Task: estimate the PBEsol result for a V$_{\mathrm{Pd}}^{×}$ center (next to 4 Ag and 8 Pd) in Pd-Au-Ag compound Pd$_{6}$AuAg (space group P4/mmm) (32-atom supercell).
Answer: N(E) within ~0.4 eV of E$_{F}$ 1.220 states/eV per atom

Q: What does HSE06 give for a neutral C interstitial in Au7AgGa2Sb2 (space group I4/mmm) (24-atom cell, from the pure elements) (remark: doubtful: it includes the strain energy of another functional's geometry)?
A: The formation energy is 3.34 eV.

Task: estimate the PBEsol result for Mg$_{2}$Zn$_{3}$S$_{4}$Se (space group Cm) (remark: doubtful: it relaxed to a cell whose proportions differ from the given one's by over 8%).
Answer: calculated maximum gap around the Fermi energy 2.082 eV and calculated gap between the highest occupied and lowest unoccupied levels 2.082 eV

Q: What does MS-B86bl give for a Pt$_{\mathrm{Pd}}$ center in Pd-Al compound PdAl$_{2}$ (space group Fm$\bar{3}$m) (25% Pt-doped) (remark: doubtful)?
A: The N(E) within ~0.4 eV of E$_{F}$ is 0.331 states/eV per atom.

Q: What does PBEsol+DMFT give for strontium lanthanum iron oxide (Sr$_{2}$LaFe$_{3}$O$_{9}$) (space group P$\bar{3}$m1)?
A: The highest long-lived on-site d-electron moment in the paramagnetic (PM) phase is 3.979 μB and the largest unscreened (instantaneous) d-shell local moment is 4.106 μB.

Task: estimate the r2SCAN result for a V$_{\mathrm{In}}^{×}$ center (4-fold site) in ordered In$_{1.5}$Ga$_{1.5}$S$_{4}$ (space group Imm2) (28-atom supercell).
Answer: N(E) within ~0.4 eV of E$_{F}$ 0.108 states/eV per atom

Q: What does r2SCAN give for a V$_{\mathrm{Pt}}^{×}$ center (next to 8 Al, 5 Pt and 1 Ru) in Ru-Rh-Pt-Al compound RuRhPt$_{2}$Al$_{4}$ (space group P4mm) (32-atom supercell)?
A: The N(E) within ~0.4 eV of E$_{F}$ is 0.286 states/eV per atom.

Q: What does HSE06 give for a B$_{\mathrm{Ge}}$ center (site 2 of 2) in germanium nitride (Ge$_{3}$N$_{4}$) (space group P31c) (1 out of 12) (remark: doubtful: a hybrid seldom loses a moment, so this one has probably kept a false state from its start)?
A: The calculated maximum gap around the Fermi energy is 3.079 eV, the calculated gap between the highest occupied and lowest unoccupied levels is 0.000 eV, the net magnetic moment of the simulation cell (spin only) is 0.000 μB and the highest spin moment of any atom is 0.216 μB.

Task: estimate the HSE06 result for strontium palladium nickel arsenide (Sr$_{2}$PdNiAs$_{4}$) (space group Amm2).
Answer: N(E) within ~0.2 eV of E$_{F}$ 0.296 states/eV per atom

Task: estimate the r2SCAN+SOC result for the (10$\bar{1}$0) surface plane of Ca-Pt-Ag compound Ca$_{4}$Pt$_{3}$Ag (space group R$\bar{3}$m) (d$_{slab}$ = 7.1 Å).
Answer: vacuum work function 3.06 eV

Task: estimate the r2SCAN+SOC result for MgTl$_{2}$SiTe$_{4}$(100) surface (space group I$\bar{4}$2m) (d$_{slab}$ = 16.7 Å).
Answer: conduction band minimum below the vacuum level 4.75 eV

Q: What does PBEsol give for the (001) surface plane of hafnium cobalt germanide (HfCoGe) (space group Pnma) (d$_{slab}$ = 7.1 Å)?
A: The vacuum work function is 3.88 eV.

Q: What does PBEsol give for the (11$\bar{2}$0) surface plane of magnesium zirconate (MgZrO$_{3}$) (space group R$\bar{3}$) (d$_{slab}$ = 5.3 Å)?
A: The surface energy σ is 1.12 J m-2.

Task: estimate the PET-MAD-S 1.6 (machine-learned potential) result for a V$_{\mathrm{Ir}}^{×}$ center (site 3 of 3) in Y$_{2}$Ir$_{4}$Ge$_{3}$Si (space group P$\bar{4}$m2) (relative to the pure elements, supercell of 30 atoms).
Answer: formation energy 1.54 eV

Q: What does r2SCAN give for the Ti-Ir compound Ti$_{3}$Ir (space group Immm)?
A: The lattice parameter along the a axis is 3.074 Å, the b-axis lattice constant is 4.440 Å, the unit-cell edge length c is 9.130 Å, the ρ is 8.949 g cm⁻³, the average distance from each atom to its closest neighbor is 2.671 Å and the shortest interatomic distance is 2.662 Å.

Task: estimate the HISS+SOC result for CdZn$_{3}$S$_{2}$Te$_{2}$(11$\bar{2}$0) surface (space group P3m1) (d$_{slab}$ = 4.1 Å).
Answer: ionization potential (IP) 6.47 eV

Q: What does r2SCAN give for Nb2MoWO10 (space group P-4m2)?
A: The ρ is 5.266 g cm⁻³ and the average distance from Mo to its 4 nearest neighbors is 1.807 Å.

Task: estimate the PBEsol result for HgZn$_{4}$S$_{3}$Se$_{2}$ (space group Imm2).
Answer: electron effective mass m* 0.10 m₀

Q: What does PBEsol give for the Y-Ti-Ga compound YTi$_{2}$Ga$_{2}$ (space group I4/mmm)?
A: The net magnetization is 0.26 μ_B/atom.

Q: What does SCAN+rVV10 give for the (11$\bar{2}$0) surface plane of calcium bismuth oxide (CaBi$_{2}$O$_{6}$) (space group P$\bar{3}$1m) (d$_{slab}$ = 8.3 Å) (remark: doubtful: it includes the strain energy of another functional's geometry)?
A: The surface energy σ is 1.24 J m-2.

Task: estimate the r2SCAN result for In4AlGaP2Bi4 (space group C222).
Answer: ρ 6.331 g cm⁻³, average distance from each atom to its closest neighbor 2.682 Å, lattice parameter along the a axis 6.314 Å, b-axis lattice constant 19.13 Å, unit-cell edge length c 6.315 Å and average distance from Ga to its 4 nearest neighbors 2.735 Å

Measurements on bulk TaNO (P21/c) find a smallest direct gap of 2.67 eV (powder, optical).
Q: What does HSE12 give for the (110) surface of β-TaNO (space group P21/c) (7.0 Å film)?
A: The calculated lowest direct bandgap is 3.414 eV.

Task: estimate the MS2 result for yttrium scandium nitride (YSc$_{4}$N$_{5}$) (space group I4/m).
Answer: hole effective mass (harmonic mean over directions) 0.363 m₀

Q: What does vdW-DF-cx give for a (010)-oriented slab of scandium bismuth sulfide (ScBiS$_{2}$) (thickness ≈ 7 Å, indexed as {11-20} in the underlying hexagonal cell, La substituted for the outermost Sc) (remark: doubtful: the cells may differ in a second way, such as a distortion that only some of them made, so their differences needn't come from the stated change)?
A: The ionization potential (IP) is 2.82 eV.